First-principles data

GaZnRhIr in F-43m, cubic (ε_biax = -1.5% in the (110) plane) was studied in r²SCAN, where its atomic volume equals 13.2 Å^3/atom.

Within DFT-LDA, SiSb2Te4 in R-3m, rhombohedral is found to have a theoretical lowest direct band-gap energy E_dir of 0.274 eV.

ZrRhPtIn in I-4m2 was studied in r²SCAN, where its ρ_calc equals 12.11 g/cm3, its mean nearest-neighbour (NN) spacing equals 2.859 Å, its lattice parameter a equals 4.252 Å, its lattice constant c equals 7.644 Å and its average distance from the Zr site to its 12 nearest neighbors equals 2.908 Å.

Within GGA-PBEsol, AlCuAu4 in Cmmm, orthorhombic is found to have a compression modulus of 163 GPa.

Within PET-OMat-S (machine-learned potential), LiScAuIn in F-43m is found to have a Hill-averaged shear modulus GH of 45.89 GPa, a Hill-averaged Young's modulus of 115.8 GPa, a C11 of 112.5 GPa, a C12 of 65.20 GPa, a C44 of 71.35 GPa and an isotropic Poisson ratio (VRH) of 0.262.

La2SbTe in P4/mmm was studied in r²SCAN, where its phonon-limited in-plane resistivity ρab at 300 K equals 24.59 μΩ cm, its phonon-limited resistivity along the c axis at 300 K equals 22.90 μΩ cm, its total EPC strength λ equals 0.237 and its electron mean free path (EMFP) at 300 K equals 9.777 nm.

Within HSE, ScGaAl2N4 in Cm (-2% uniaxial strain along [001]) is found to have a theoretical energy gap of 4.42 eV.

Within HSE, ordered In0.25Al0.75As in R3m, rhombohedral is found to have a theoretical energy gap of 1.72 eV.

Within GGA-PBEsol, zinc-blende silver bromide is found to have a Hill-averaged shear modulus GH of 4.00 GPa, a Hill-averaged Young's modulus of 11.57 GPa, a C11 of 39.31 GPa, a C12 of 35.38 GPa, a C44 of 6.40 GPa and a highest zone-center phonon frequency of the computed cell of 141.2 1/cm. In experiments on AgBr (Fm-3m), the shear modulus is 8.8 GPa and the Young's modulus is 24.7 GPa.

Sc2PSe in P4/mmm, tetragonal was studied in PET-OMAD-S (machine-learned potential), where its compression modulus equals 88 GPa.

Within GGA-PBEsol, ordered ZnS0.4Se0.2Te0.4 in R3m, rhombohedral ([1-100] axis strained by +1.5%, remaining dimensions unchanged) is found to have a strain energy per atom of 1.584 meV per atom and a uniaxial stress (tension positive) of 1.444 GPa.

Within r²SCAN-L, platinum manganese (MnPt) in Pmma, orthorhombic (remark: not the ground state) is found to have a N(E) within ~0.2 eV of EF of 0.352 states/eV per atom, a spin polarization P close to the Fermi level of -22.61 % and a highest spin magnetic moment among all atomic sites of 4.016 μ_B. In experiments on MnPt (tetragonal, P4/mmm), the ordered moment is 4.3 μB (for Mn, 290 K).

PdNbGe in P-62m, hexagonal was studied in HSE, where its ΔEf equals -0.58 eV per atom.

Within HISS, SnSi3GeO9 in C2, monoclinic is found to have a Hill-averaged shear modulus GH of 67.84 GPa, a Hill-averaged Young's modulus of 171.2 GPa, a highest zone-center phonon frequency of the computed cell of 1136 1/cm, a ΔE_mix vs. C2 SnGe4O9 and C2 SnSi4O9 of -24.55 meV per atom, an isotropic Poisson ratio (VRH) of 0.262 and an isotropic aggregate VP of 6.990 km/s.

Within rev-vdW-DF2, ordered Sn1.5Si0.5Pb3 in R3m, rhombohedral is found to have an atomic volume of 39.6 Å^3/atom.

Within r²SCAN, D03 Fe3Ge (uniaxially strained by +1.2% along [111]) is found to have a N(E) within ~0.2 eV of EF of 0.798 states/eV per atom, a mean Fermi speed of 3.508 10⁵ m/s, a spin polarization P close to the Fermi level of -52.25 %, a highest spin magnetic moment among all atomic sites of 2.710 μ_B, a strain energy per atom of 1.135 meV per atom and a uniaxial stress (tension positive) of 2.611 GPa. As measured, unstrained Fe3Ge (Pm-3m) has an ordered moment of 2.2 μB (for Fe, magnetization and Mossbauer spectroscopy).

CTi2 in P-3m1, trigonal was studied in GGA-PBEsol, where its atomic volume equals 12.9 Å^3/atom.

Ga3Rh3WV2Ti3 in Imm2, orthorhombic was studied in GGA-PBEsol, where its magnetic moment equals 0.59 μB/atom.

Within GFN1-xTB (tight binding), In2Al2PAs3 in R3m (remark: without LO-TO splitting) is found to have a maximum zone-center phonon frequency (no LO-TO splitting) of 363 1/cm.

Within GGA-PBEsol, ScLiTe2 in R-3m, rhombohedral is found to have a compression modulus of 39 GPa.

Within HSE, MnMg2I6 in C2/m, monoclinic is found to have an electron band mass of 0.89 m0.

GeSSe in Cc, monoclinic was studied in PET-OMat-S (machine-learned potential), where its atomic volume equals 27.9 Å^3/atom.

Within r²SCAN+rVV10, ordered ZnSe0.5S0.25Te0.25 in Pm, monoclinic is found to have an atomic volume of 23.0 Å^3/atom.

Bi4AgNi in P4/mmm, tetragonal was studied in HSE (remark: without LO-TO splitting), where its maximum zone-center phonon frequency (no LO-TO splitting) equals 109 1/cm.

Within HSE, ZnNi2Y in P63/mmc, hexagonal is found to have a theoretical energy gap of 0.00 eV.

Within r²SCAN-L, Al5N4Sb in I-4m2, tetragonal is found to have a N(E) within ~0.2 eV of EF of 0.217 states/eV per atom.

Within r²SCAN, Zn4CdMgS6 in Pmm2, orthorhombic is found to have a ρ_calc of 3.898 g/cm3, a mean nearest-neighbour (NN) spacing of 2.367 Å, a lattice parameter a of 3.885 Å, a cell parameter along the b axis of 3.885 Å, a lattice constant c of 16.67 Å and an average distance from the S site to its 4 nearest neighbors of 2.390 Å.

Within r²SCAN+D3(BJ)-ATM, KRbLaYTe4 in P2/m is found to have a static k value of 11.8.

Within DFT-LDA, YCO3F in P-62m, hexagonal is found to have a direction-averaged hole mass mh (harmonic mean) of 1.878 m0.

CoPdNi4 in Cmmm was studied in r²SCAN+rVV10, where its N(E) within ~0.2 eV of EF equals 1.053 states/eV per atom, its spin polarization P close to the Fermi level equals -71.36 % and its highest spin magnetic moment among all atomic sites equals 2.107 μ_B.

Within PET-OMat-S+D3(BJ) (machine-learned potential), La2H2ClI3 in P3m1, trigonal is found to have a compression modulus of 26 GPa.

Ni3Nb2Mg in P4/mmm, tetragonal (ε_biax = -1.6% in the (001) plane) was studied in HSEsol, where its theoretical energy gap equals 0.00 eV.